crystal, space group, case, functional, calculated energy band gap [eV], measured
TaVSe5, "Pm, #6", P = 6 GPa, PBE+D3(BJ), 0.00, -
GaBAsSb, "R3m, #160", -, optB86b-vdW, 0.67, -
Sr2ZrSnO6, "P4/mmm, #123", -, SCAN, 3.00, -
In3GaTeSe3, P3m1, -, HSE06@PBE, 0.84, -
BiVC2, "R3m, #160", -, PBE0, 1.02, -
ordered Hg0.25Zn0.75S, "P-4m2, #115", under biaxial strain of +2.4% in the (001) plane, GW (G₀W₀@PBE), 1.99, -
Ba2ZrPbO6, "P4/mmm, #123", under biaxial strain of +1.2% in the (001) plane, HSE06@PBE, 1.64, -
Hf2TiS6, -, "sheet, +1% biaxial strain in its plane", GGA-PBEsol, 0.60, -
ordered InP0.5As0.5, "I-42d, #122", "(100) biaxial strain, ε∥ = +2.4%, ε⊥ = 0", GGA-PBEsol, 0.00, -
Ag3Cu3Sn2, Pmm2, -1% biaxial strain in the (100) plane, GGA-PBEsol, 0.00, -
perovskite lanthanum scandate, -, +3% [001] uniaxial strain, HSE, 5.71, unstrained LaScO3 (Pnma): band gap = 6.0 eV (onset of optical conductivity)
ordered Ga0.5Al0.5Sb, "R3m, #160", -, GGA-PBEsol, 0.29, -
Si7Ge3Sn4, "R3m, #160", P = 1.5 GPa, GGA-PBEsol, 0.00, -
CaIn2Si2, P4mm, +1% uniaxial strain along [001], r²SCAN, 0.00, -
SnWO5, "Pm, #6", "ε = +2.4% along [100], all other strain components zero", GGA-PBEsol, 0.84, -
B20 nickel monosilicide, "P213, #198", +1.5% [110] uniaxial strain, LDA (VWN), 0.00, "unstrained NiSi (Pnma): band gap = 0 eV (a metal, no gap)"